First-principles data

Ba<sub>5</sub>Bi<sub>2</sub>O<sub>2</sub> (space group Cc) by HSE06 -> calculated band gap 1.40 eV
zinc-blende CdSe (space group F-43m) by DD-r²SCANH with spin-orbit coupling -> calculated band gap 1.75 eV; vs measured: band gap 1.7 eV (sphalerite, 300 K, direct)
ZrGeO<sub>4</sub> (space group I4<sub>1</sub>/a) by DD-r²SCANH with spin-orbit coupling -> calculated band gap 6.68 eV
ZrTaSb (space group Pnma) by r2SCAN -> calculated band gap 0.00 eV
NaLaZr<sub>2</sub>O<sub>6</sub> (space group Imm2) by DD-r²SCANH with spin-orbit coupling -> calculated band gap 6.20 eV
MgCdS2 (space group Pmn21) by HSE06 -> calculated band gap 3.03 eV
Li<sub>2</sub>Ta<sub>4</sub>O<sub>11</sub> (space group R-3c) by HSE06 -> calculated band gap 5.04 eV
Li<sub>7</sub>NbO<sub>6</sub> (space group R3) by HSE06 -> calculated band gap 5.36 eV
La<sub>4</sub>ZrON<sub>4</sub> (space group R-3m), spin-restricted by r2SCAN -> calculated band gap 0.00 eV
CuCd<sub>2</sub>GaS<sub>4</sub> (space group Cm) by HSE06 -> calculated band gap 1.14 eV
MgZnTe2 (space group P-4m2) by DD-r²SCANH with spin-orbit coupling -> calculated band gap 2.67 eV
YSc<sub>3</sub>O<sub>6</sub> (space group P2<sub>1</sub>/m) by HSE06 -> calculated band gap 4.26 eV
CaSc<sub>2</sub>Te<sub>4</sub> (space group P2/m) by HSE06 -> calculated band gap 0.85 eV
Ge(SeO3)2 (space group P21/c) by HSE06+D3 -> calculated band gap 5.99 eV; vs measured: band gap 5.27 eV (powder, optical diffuse reflectance)
KGd<sub>2</sub>CuSe<sub>4</sub> (space group Cmcm) by HSE06 -> calculated band gap 1.71 eV
chalcopyrite MgSiAs<sub>2</sub> by HSE06 -> calculated band gap 1.77 eV; vs measured: band gap 1.83 eV
antifluorite Li<sub>2</sub>Te by HSE06 -> calculated band gap 3.20 eV
Ag<sub>2</sub>BeGeTe<sub>4</sub> (space group I-4) by HSE06+D3 -> calculated band gap 1.12 eV
A15 Ti<sub>3</sub>Sb by r2SCAN -> calculated band gap 0.00 eV; vs measured: band gap 0 eV (a metal, no gap)
CaCd<sub>2</sub>As<sub>2</sub> (space group P-3m1) by evGW0 -> calculated band gap 1.08 eV
Mn7Si3O14 (space group P21) by HSE06 -> calculated band gap 2.20 eV
Zn<sub>2</sub>VN<sub>3</sub> (space group Cmc2<sub>1</sub>) by DD-r²SCANH with spin-orbit coupling -> calculated band gap 2.32 eV; vs measured: Zn2VN3 (alloy, P63mc): band gap 2.15 eV (film, optical transmittance edge)
MnFe<sub>5</sub>Al<sub>6</sub> (space group P4/mmm) by r2SCAN -> calculated band gap 0.00 eV
AgCdInS<sub>3</sub> (space group Cm) by DD-r²SCANH with spin-orbit coupling -> calculated band gap 1.55 eV
ZnAlAsS (space group R3m) by evGW0 -> calculated band gap 2.80 eV
W<sub>3</sub>Se<sub>5</sub>S (space group C2/m) by HSE06 -> calculated band gap 1.44 eV
MgAl2SnN4 (space group I-42m) by HSE06 -> calculated band gap 3.37 eV
Sc<sub>6</sub>HO (space group P-31c) by r2SCAN -> calculated band gap 0.00 eV
Ca3Ta2O8 (space group I41/a) by HSE06 -> calculated band gap 5.89 eV
Bi<sub>2</sub>GeO<sub>5</sub> (space group Cmc2<sub>1</sub>) by HSE06 -> calculated band gap 3.72 eV; vs measured: Bi2GeO5 (orthorhombic, Cmc21): optical gap 3.35 eV (powder, nanostructure, from absorption edge near 370 nm, nanosheet microflowers, UV-vis diffuse reflectance)
LiMgIn (space group Cmcm) by r2SCAN -> calculated band gap 0.00 eV
KAg<sub>3</sub>S<sub>2</sub> (space group Fd-3m) by r²SCAN+rVV10 -> calculated band gap 1.77 eV